First-principles data

According to DD-r2SCANH with spin-orbit coupling, paraelectric barium aluminum oxide has a calculated bandgap energy of 7.42 eV. As measured, BaAl2O4 (P63) has an optical gap of 6.5 eV (roughly, at 10 K, by ultraviolet excitation spectroscopy, on a powder). At the r²SCAN level, Pb₃UO₆ (C2/c) shows a calculated bandgap energy of 1.96 eV. At the r²SCAN level, La₂AlRhO₆ (P2₁/c) shows a calculated bandgap energy of 2.01 eV. According to r2SCAN+rVV10, Sc₂Ni₂SnTe (I4̄2d) has a calculated bandgap energy of 0.35 eV. At the r2SCAN+U+rVV10 level, EuTi₁₆Ge₁₅O₄₈ (R3) shows a calculated bandgap energy of 0.17 eV. According to r2SCAN+U, Li₂Ni₂₃O₂₄ (R3̄m) has a calculated bandgap energy of 3.45 eV. According to r²SCAN, LiSr₂AlSb₂Se (P2/m) has a calculated bandgap energy of 0.83 eV. According to HSE, arsenious sulfide (Ia3̄) has a calculated bandgap energy of 2.48 eV. When As2S3 (amorphous) is measured, the optical gap is 2.4 eV (Tauc gap, bulk glass, approximate). According to r2SCAN+rVV10, NaTl₅Ag₄S₁₀ (I4̄) has a calculated bandgap energy of 0.00 eV. According to HSE, CaZnHf₂O₆ (R3̄) has a calculated bandgap energy of 6.02 eV. At the HSE level, Cu₄Ga₃AlTe₈ (P4̄) shows a calculated bandgap energy of 1.50 eV. Experimentally, CuAl0.25Ga0.75Te2 (alloy, I-42d) has a band gap of 1.34 eV (nanostructure). According to DD-RSH-CAM with spin-orbit coupling, Ba₃HfO₄(O₂) (P2/m) has a calculated bandgap energy of 5.06 eV. At the HSE level, NaSr₃GaSbAsTe₂ (P2₁/c) shows a calculated bandgap energy of 1.68 eV. According to DD-RSH-CAM with spin-orbit coupling, Rb₄Sr₂ZrNbO₇N (Pc) has a calculated bandgap energy of 5.50 eV. At the r²SCAN level, Mn₃Co₂Te (Cmcm) shows a calculated bandgap energy of 0.00 eV. According to r²SCAN, CoGeO₄ (P4̄2₁m) has a calculated bandgap energy of 0.00 eV. According to r²SCAN, CuScHf₂N₄ (P3̄m1) has a calculated bandgap energy of 1.21 eV. According to r2SCAN+rVV10, zinc thioindate (I4̄) has a calculated bandgap energy of 2.04 eV. In the lab, ZnIn2S4 (hexagonal layered, P63mc) shows a band gap of 2.29 eV (powder, UV-Vis diffuse reflectance). According to HSE, MnTiF8 (C2/m) has a calculated bandgap energy of 3.66 eV. According to GGA-PBEsol, Co₃Ir₂Ga₄Al₂ (P3̄m1) has a calculated bandgap energy of 0.00 eV. According to r²SCAN, Ta₆B₄C₅ (P3̄m1) has a calculated bandgap energy of 0.00 eV. At the r2SCAN+rVV10 level, Zn₁₆Ge₇Te₃₂ (P4̄2m) (spin polarization neglected) shows a calculated bandgap energy of 0.73 eV. At the HSE level, InNbBO3N (P3) shows a calculated bandgap energy of 1.20 eV. At the r2SCAN+rVV10 level, BaNbO3 (Cmcm) shows a calculated bandgap energy of 0.00 eV.